indium orthovanadate [Cmcm] | r2SCAN+D3(BJ)-ATM | V/N: 13.4 Å^3/atom; vs experiment: volume = 13.53 Å³/atom (diffraction)
Sn2HfGeO8 [Cmmm] | hybrid DFT (HSE06) | computed bandgap: 3.66 eV
Zr-Ru-In compound Zr2RuIn [P4/mmm], at 16 GPa | DFT (PBEsol) (remark: without LO-TO splitting) | maximum zone-center phonon frequency (no LO-TO splitting): 236 cm-1
TaCuAl [P4/nmm] | PET-OMat-S (machine-learned potential) | minimum optical phonon frequency ω_min at the Γ point (imaginary modes negative): 82.92 cm-1
MgZn3Te4 [P-43m], +3% biaxial strain in the (110) plane, other dimensions held | GW (G0W0@PBE) | computed smallest direct gap: 1.824 eV; vs experiment: unstrained MgZn3Te4 (alloy, F-43m): band gap = 2.4 eV (UV-vis-NIR transmittance)
Na2Li4PSb [Pmm2] | DFT (r2SCAN) | heat of formation: -0.64 eV atom⁻¹
Sc3NbO [Pm-3m] | r2SCAN+D3(BJ) | heat of formation: -1.20 eV atom⁻¹
MgCd2Se2Te [P3m1] | DFT (PBEsol) | computed bandgap: 0.64 eV